Task: estimate the r²SCAN result for CuSe3Br in Pmna.
Answer: hull distance 17 meV/atom, E_coh 2.75 eV per atom and crystallographic density Dx 4.78 g/cm³

Task: estimate the r²SCAN result for CuAg14Au in Amm2.
Answer: NN Ag–Ag separation 2.84 Å, first-neighbor distance r(Cu–Ag) 2.85 Å and first-neighbor distance r(Ag–Au) 2.86 Å

Task: estimate the r²SCAN result for Sr4Co3C5 in P-1.
Answer: elastic tensor component C24 2.0 GPa, elastic tensor component C25 -0.6 GPa, elastic tensor component C26 3.3 GPa, elastic tensor component C34 15.4 GPa, elastic tensor component C35 0.6 GPa and elastic tensor component C36 -2.2 GPa

Q: What does r²SCAN give for Ni5ZnGa2 in Cmmm?
A: The plasma frequency is 3.16 eV, the RMS Fermi velocity is 4.04 ×10⁵ m/s, the ρλ is 22.3 ×10⁻¹⁶ Ω m², the min. plasma freq. is 2.63 eV, the highest plasma frequency ωp in any direction is 3.88 eV and the electrical resistivity times electron mean free path (ρ·λ) for transport along the best axis is 16.4 ×10⁻¹⁶ Ω m².

Q: What does HSE06 give for LiAg3HfS4 in P-43m?
A: The calculated E_gap is 2.5 eV.

Task: estimate the r²SCAN+U result for BiNi2SnO6 in R3.
Answer: electron density-of-states effective mass 0.61 m_e, CB effective density of states at 300 K 1.2e+19 cm⁻³, energy offset of the next same-spin conduction band 2.95 eV, hole effective mass 11 m_e, m*_DOS,h 21 m_e and effective DOS Nv (T = 300 K) 2.5e+21 cm⁻³

Task: estimate the HSE06 result for BaTi2O5 in C2/m.
Answer: calculated E_gap 3.4 eV
Experiment gives BaTi2O5 (C2) a band gap of 3.4 eV (single crystal, optical absorption edge).

Q: What does r²SCAN+rVV10 give for C7H4CdN4O3 in P21/c?
A: The cell volume per atom is 10 Å3/atom.